Simulation summary

| Crystal | Space group | System | experiment | Method | Remark | Result |
|---|---|---|---|---|---|---|
| monoclinic CuScW₂O₈ | C2/c | - | - | PBEsol | - | D_calc 7.441 g/cm³; mean nearest-neighbour (NN) spacing 1.893 Å; lattice parameter a 9.477 Å; cell length b 11.51 Å; c lattice constant 4.947 Å; conventional unit cell angle β 91.05 deg |
| CuPt-ordered In₀.₅Ga₀.₅P | R3m | at 1.5 GPa | In0.5Ga0.5P (alloy, F-43m) at ambient pressure: highest zone-centre phonon 372 cm⁻¹ (infrared transmission) | GFN1-xTB (tight binding) | without LO-TO splitting | highest phonon wavenumber at q = 0 (without LO–TO splitting) 354 cm^-1 |
| TaMoN2 | C2/m | - | - | PET-MAD-S 1.6 (machine-learned potential) | - | volume 10.4 Å^3/atom |
| InGaSb2 | Cm | Cm order with 56% unlike pairs | - | PET-OMat-S (machine-learned potential) | - | volume 33.2 Å^3/atom |